Simulation summary

[DFT-r2SCAN] Y2S3 in R-3c: cell volume per atom = 25.4 A^3/atom [observed: Y2S3 (P21/m): volume = 23.57 Å³/atom (293 K, diffraction)]
[r²SCAN+U+rVV10] SrCuO₂ in Cmcm, #63: cell volume per atom = 14.1 A^3/atom